Calculated properties

## CoWP [Pnma]
WC results
volume: 12.0 Å³/atom

## SnMoS4 [Cm]
PBE+D3(BJ) results
volume: 19.5 Å³/atom

## Fe2Co3Ni3 [Fmmm], -1.5% [010] uniaxial strain
PET-OMat-S (machine-learned potential) results
energy relative to the unstrained cell: 0.845 meV/atom
uniaxial stress, positive in tension: -1.611 GPa

## ordered Sn0.2Si0.8C [Cm], +0.5% [010] uniaxial strain
PET-OMAD-S (machine-learned potential) results
energy relative to the unstrained cell: 0.326 meV/atom
uniaxial stress, positive in tension: 1.825 GPa

## Ti2CSn [P6_3/mmc], using the Hf2CSn cell parameters
GGA-PBE results
remark: without LO-TO splitting
highest zone-center phonon: 509 cm-1

## Cd4S2TeSe [Amm2]
r²SCAN results
theoretical band gap: 0.65 eV

## Si4Ge3C [P-43m], -1% uniaxial strain along [111]
PET-OMAD-S (machine-learned potential) results
energy relative to the unstrained cell: 0.571 meV/atom
uniaxial stress, positive in tension: -1.206 GPa

## L12 ScAl3 [Pm-3m]
GGA-PBE results
Poisson's ratio (Hill average): 0.185
longitudinal speed of sound in a polycrystal: 7.670 km/s
transverse speed of sound in a polycrystal: 4.768 km/s
elastic Debye temperature: 605.4 K
measured: Poisson's ratio 0.201

## Pt2Co2GeSi3 [Pm], +2.4% biaxial strain in the (001) plane, other dimensions held
GGA-PBEsol results
mean distance to the nearest neighbour: 2.377 Å
shortest distance from Co to its first shell of neighbours: 2.351 Å
longest distance from Co to its first shell of neighbours: 2.982 Å

## Al3PAs2 [P3m1]
revPBE+D3(BJ) results
bulk modulus: 82 GPa

## WMo2CrN4 [P3m1], -0.5% biaxial strain parallel to (0001)
WC results
remark: doubtful
density of states within about 0.2 eV of the Fermi level: 0.468 states/eV per atom

## NaAu3S2 [C2/m]
GGA-PBE results
hole mass (harmonic mean over directions): 1.847 m_e

## Rb2Au2Ti2PN3 [Fmm2]
PW91 results
electron effective mass: 0.70 m_e

## ordered AlTa0.5Nb0.5N2O [P1]
GGA-PBE results
electron effective mass: 2.97 m_e

## In6P3As2Sb [P-4m2]
GGA-PBEsol results
lowest optical phonon at the zone centre (negative if imaginary): 34.84 cm⁻¹

## AlGa2SbAs2 [P3m1]
PET-MAD-S 1.6 (machine-learned potential) results
remark: without LO-TO splitting
highest zone-center phonon: 335 cm-1

## YAlN2 [P3m1]
SevenNet-0 (machine-learned potential) results
bulk modulus: 117 GPa

## KLiMnO3 [Cmcm]
r²SCAN results
magnetic moment: 0.00 μB/atom

## LiAgGa2O4 [P3m1], -1.2% [0001] uniaxial strain
GGA-PBEsol results
energy relative to the unstrained cell: 0.739 meV/atom
uniaxial stress, positive in tension: -1.413 GPa

## PdCoNi [P-6m2]
GGA-PBEsol results
density of states within about 0.2 eV of the Fermi level: 1.282 states/eV per atom
mean Fermi velocity: 2.172 10⁵ m/s
spin polarisation near the Fermi level: -78.06 %
largest spin moment on one atom: 2.015 μB

## Sr4Fe6SbO12 [Fmm2]
PBE+U results
lattice constant a: 13.82 Å
lattice constant b: 13.86 Å
lattice constant c: 10.01 Å

## Na3AgH4O4 [Cm], -1.5% [010] uniaxial strain
GGA-PBEsol results
longest distance from Ag to its first shell of neighbours: 2.609 Å

## AlB2-type yttrium disilicide, +2% biaxial strain parallel to (0001)
PET-OMAD-S (machine-learned potential) results
lowest optical phonon at the zone centre (negative if imaginary): 167.7 cm⁻¹

## GeSSe, free-standing 2D crystal
CHGNet 0.3.0 (machine-learned potential) results
lowest optical phonon at the zone centre (negative if imaginary): 111.7 cm⁻¹

## WMo6 [Fmmm], -3% biaxial strain parallel to (010)
GGA-PBEsol results
density of states within about 0.2 eV of the Fermi level: 0.577 states/eV per atom
energy relative to the unstrained cell: 46.15 meV/atom
mean in-plane stress, positive in tension: -16.78 GPa

## WMoS4, sheet, +0.75% biaxial strain in its plane
GFN1-xTB (tight binding) results
energy relative to the unstrained cell: 1.300 meV/atom
mean in-plane stress, positive in tension: 0.896 N/m

## ordered Sn0.5Ge0.5S0.25Se0.75, free-standing 2D crystal, -0.5% equibiaxial in-plane strain
rev-vdW-DF2 results
remark: doubtful
ionization potential: 4.21 eV

## LuYAl2O6 [P4/mmm], at 4 GPa
GGA-PBEsol results
hole mass (harmonic mean over directions): 0.720 m_e

## TaVO5 [P2/m], at p = 20 GPa
r²SCAN+rVV10 results
hole mass (harmonic mean over directions): 1.730 m_e

## cubic perovskite lead titanium oxide, relaxed from Pm-3m
GGA-PBEsol results
formation energy: -2.38 eV/atom
measured: PbTiO3 (distorted CaTiO3 type, P4mm): formation enthalpy -286.5 kcal/mol (298 K)

## ordered Ge0.25Si0.75 [P3m1], +3% (0001) biaxial strain, out-of-plane dimension fixed
GGA-PBE results
remark: without LO-TO splitting
highest zone-center phonon: 451 cm-1
measured: Ge0.25Si0.75 (diamond-type random alloy, Fd-3m): highest zone-centre phonon 502 cm⁻¹ (film, 300 K, Raman scattering)

## CaMoO3 [Cmcm]
GGA-PBEsol results
volume: 11.1 Å³/atom
measured: CaMoO3 (Pnma): volume 11.84 Å³/atom (diffraction)